IrHo [Pm-3m] / revTPSS / formation energy -0.76 eV/atom [measured: formation enthalpy -161 kJ/mol (298 K, high temperature calorimetry)]
cubic hafnium(IV) nitride / optB86b-vdW / formation energy -1.79 eV/atom
CoPt3 [Pm-3m] / optB88-vdW / formation energy -0.05 eV/atom
YNiSb [F-43m] / rVV10 / formation energy -0.85 eV/atom
AlB2-type YB2 [P6/mmm] / vdW-DF-cx / formation energy -0.67 eV/atom
ReO3-type scandium fluoride / DFT-PBE / formation energy -3.97 eV/atom [measured: formation enthalpy -389.4 kcal/mol (298 K)]
L21 AlHfNi2, structure from r2SCAN relaxation / RPA / formation energy -0.59 eV/atom [measured: formation enthalpy -232.8 kJ/mol (high-temperature direct synthesis calorimetry)]
vanadyl molybdate [P4/n] / revTPSS / formation energy -2.05 eV/atom
AlNb4C3 MAX phase / r²SCAN0 / formation energy -0.75 eV/atom
zinc-blende ZnTe / HSE06, corrected for spin-orbit coupling / formation energy -0.61 eV/atom [measured: formation enthalpy -120 kJ/mol, or -0.624 eV/atom (zincblende (B3), 298 K)]
ZnLi2Ge [F-43m] / MS2 / formation energy -0.32 eV/atom
Sn2SrSe4 [Fdd2] / MS2 (remark: it relaxed far from the starting structure) / formation energy -0.88 eV/atom
L21 AlTiCo2 / HSEsol / formation energy -0.64 eV/atom [measured: formation enthalpy -220 kJ/mol (powder, 298 K, high-temperature direct synthesis calorimetry)]
NiAs-type SnPt [P6_3/mmc] / vdW-DF-cx / formation energy -0.56 eV/atom [measured: formation enthalpy -117 kJ/mol (NiAs type, 298 K)]
SnAg2BaS4 [I222] / HSEsol / formation energy -0.90 eV/atom
wurtzite copper hydride / DFT-PBE / formation energy 0.14 eV/atom [measured: formation enthalpy 5.1 kcal/mol (298 K)]
chromium hexacarbonyl [Pnma] / BEEF-vdW, with its ensemble's spread / formation energy -0.81 eV/atom
pyrite cobalt disulfide / DFT-HSE06 / formation energy -0.49 eV/atom [measured: formation enthalpy -153.2 kJ/mol, or -0.5293 eV/atom (298 K)]
rock-salt cobalt(II) oxide / r²SCAN+U / formation energy -1.23 eV/atom [measured: formation enthalpy -239.3 kJ/mol (cubic, 298 K)]
AuEuSb [P6_3/mmc] / DFT-HSE06 / formation energy -0.97 eV/atom
AgPd(IO3)3 [P-1] / vdW-DF3-opt2 / formation energy -0.40 eV/atom
thallium tetrathiophosphate [Pnma] / r²SCAN+D4 / formation energy -0.54 eV/atom
KSb [P21/c] / revPBE / formation energy -0.44 eV/atom [measured: formation enthalpy -83 kJ/mol (298 K, thermochemical tables)]
marcasite-type chromium diantimonide / DFT-HSE06 / formation energy -0.12 eV/atom
α-IrV [Cmmm] / PET-OMATPES (a learned potential that was trained on r²SCAN), at its own relaxed structure and not DFT's / formation energy -0.60 eV/atom
bismuth oxyselenide [I4/mmm] / optB88-vdW / formation energy -1.10 eV/atom [measured: formation enthalpy -438 kJ/mol (give or take 0.035, at 298 K, from decomposition pressures)]
SrHI3O9 [P2_1/c] / DFT-HSE06 / formation energy -0.81 eV/atom
cubic titanium tetrabromide / revPBE (remark: it relaxed far from the starting structure) / formation energy -1.31 eV/atom [measured: formation enthalpy -619.6 kJ/mol (298 K)]
Cu3Ba2O4Cl2 [I4/mmm] / DFT-r2SCAN / formation energy -1.78 eV/atom
orthorhombic silicon phosphide [Cmc2_1] / MS2 / formation energy -0.18 eV/atom [measured: formation enthalpy -62 kJ/mol (298 K, relative to white phosphorus)]
HgSO4 [Pmn21] / HSE06, corrected for spin-orbit coupling / formation energy -1.06 eV/atom [measured: formation enthalpy -707.5 kJ/mol, or -1.222 eV/atom (298 K)]
PtLa [Cmcm] / DFT-HSE06 / formation energy -1.27 eV/atom [measured: formation enthalpy -199 kJ/mol, or -1.03 eV/atom (298 K, high temperature calorimetry)]